compound  symmetry  case  experiment  method  theoretical band gap [eV]
SrFI  -  nanosheet  -  PBE+D3(BJ)  4.62
In3As2Sb  P3m1, trigonal  -  -  DFT (r2SCAN)  0.00
vacancy-ordered double perovskite Cs2PbCl6  Fm-3m  (110) surface, 3.8 Å film  -  HSE06@PBE  2.91
AgSbBr4  P2/m  sheet, 1 layer  -  PBE+D3(BJ)  1.44
wurtzite indium(III) antimonide  -  (11-20)-oriented surface, film 9.2 angstroms in thickness  bulk InSb (sphalerite, F-43m): band gap 0.17 eV (300 K, direct)  SCAN  1.08
ordered InSe0.5S0.5  R3m, rhombohedral  nanosheet, 1 ML  -  HSE06@PBE  2.51
RuFe  Pm-3m, cubic  (110)-oriented surface, film 10.5 angstroms in thickness  -  DFT (PBEsol)  0.00
WSSe  P-3m1, trigonal  nanosheet, 3-layer slab  WSSe (P3m1): optical gap 1.89 eV (film, 1 layer, 4 K, reflectance contrast and photoluminescence)  DFT (LDA)  0.85
fluorite-type lanthanum dihydride  -  (111)-oriented surface, film 9.7 angstroms in thickness  bulk LaH2 (Fm-3m): band gap 0 eV (a metal, no gap)  DFT (PBEsol)  0.00
ordered In0.5Al0.25Ga0.25N  P3m1, trigonal  -  -  GW (G0W0 from PBE)  1.34
rubidium hexabromotellurate (Rb2TeBr6)  Fm-3m, cubic  -  optical gap 2.0 eV (300 K, diffuse reflectance)  GW (G0W0 from PBE)  2.73
ordered Al0.5In0.5P0.25As0.5Sb0.25  Cmmm, orthorhombic  -  -  DFT (PBE)  0.00